{"formula": "Hf2V4Zn3C3", "sg": "No. 15", "xc": "r2SCAN", "average volume per atom [A^3/atom]": 13}
{"formula": "KNaBeBr4", "sg": "No. 11", "xc": "r²SCAN+rVV10", "average volume per atom [A^3/atom]": 28}
{"formula": "CsCrH2F6", "sg": "C2/c", "xc": "r²SCAN+U+rVV10", "average volume per atom [A^3/atom]": 14}
{"formula": "Y3Rh7Cu2", "sg": "No. 166", "xc": "r2SCAN", "average volume per atom [A^3/atom]": 17}
{"formula": "Hf3NiRh2Al3", "sg": "P-62m", "xc": "r2SCAN", "average volume per atom [A^3/atom]": 16}
{"formula": "Sr5La", "sg": "No. 38", "xc": "r2SCAN", "average volume per atom [A^3/atom]": 53}
{"formula": "C8H8Cu3Na2O16", "sg": "No. 2", "xc": "r²SCAN+rVV10", "average volume per atom [A^3/atom]": 11, "expt.": "volume = 11.77 Å³/atom (293 K, diffraction)"}
{"formula": "NaLiPbF6", "sg": "No. 163", "xc": "r2SCAN", "average volume per atom [A^3/atom]": 13}
{"formula": "Cu2HfIn", "sg": "No. 194", "xc": "r2SCAN", "average volume per atom [A^3/atom]": 16}
{"formula": "MnH2Se2", "sg": "C2/m", "xc": "r²SCAN+rVV10", "average volume per atom [A^3/atom]": 19}
{"formula": "HfNiPdZn", "sg": "No. 119", "xc": "r2SCAN", "average volume per atom [A^3/atom]": 15}
{"formula": "GaCr2Ti2S8", "sg": "No. 44", "xc": "r2SCAN", "average volume per atom [A^3/atom]": 19}
{"formula": "RhPt2B", "sg": "Cm", "xc": "r2SCAN", "average volume per atom [A^3/atom]": 13}
{"formula": "Rb2BiNpO6", "sg": "Fm-3m", "xc": "r2SCAN", "average volume per atom [A^3/atom]": 17}
{"formula": "Mn5Si3", "sg": "No. 140", "xc": "r2SCAN", "average volume per atom [A^3/atom]": 13, "expt.": "Mn5Si3 (P63/mcm): volume = 12.44 Å³/atom (diffraction)"}
{"formula": "TlCuPS3", "sg": "No. 14", "xc": "r2SCAN", "average volume per atom [A^3/atom]": 23}
{"formula": "Ba2Mg12Al5", "sg": "No. 166", "xc": "r2SCAN", "average volume per atom [A^3/atom]": 24}
{"formula": "CsI7Br12", "sg": "No. 2", "xc": "r²SCAN+rVV10", "average volume per atom [A^3/atom]": 42}
{"formula": "La2BiSb", "sg": "No. 166", "xc": "r²SCAN+rVV10", "average volume per atom [A^3/atom]": 36}
{"formula": "Ni9InSi2", "sg": "No. 123", "xc": "r2SCAN", "average volume per atom [A^3/atom]": 11}
{"formula": "CsRbZnI4", "sg": "P21/m", "xc": "r²SCAN+rVV10", "average volume per atom [A^3/atom]": 43}
{"formula": "MnPt2Au", "sg": "No. 123", "xc": "r2SCAN", "average volume per atom [A^3/atom]": 16}
{"formula": "C11H10ClNO2S", "sg": "No. 2", "xc": "r²SCAN+rVV10", "average volume per atom [A^3/atom]": 11}
{"formula": "Ta2WGa2", "sg": "No. 127", "xc": "r2SCAN", "average volume per atom [A^3/atom]": 16}
{"formula": "Tl2ZnMnBr6", "sg": "I4", "xc": "r²SCAN+U+rVV10", "average volume per atom [A^3/atom]": 28}
{"formula": "SrLaAsSe", "sg": "No. 160", "xc": "r²SCAN+rVV10", "average volume per atom [A^3/atom]": 30}
{"formula": "La2AgIrO6", "sg": "R-3", "xc": "r2SCAN", "average volume per atom [A^3/atom]": 14}
{"formula": "La4RhGa3", "sg": "No. 25", "xc": "r2SCAN", "average volume per atom [A^3/atom]": 27}
{"formula": "Y2MgPd2", "sg": "No. 127", "xc": "r2SCAN", "average volume per atom [A^3/atom]": 22}
{"formula": "LaRu4P4", "sg": "No. 123", "xc": "r2SCAN", "average volume per atom [A^3/atom]": 18}
{"formula": "CuOsF7", "sg": "No. 74", "xc": "r²SCAN+U", "average volume per atom [A^3/atom]": 15}
{"formula": "Ti6RhGe2", "sg": "P-62m", "xc": "r2SCAN", "average volume per atom [A^3/atom]": 16}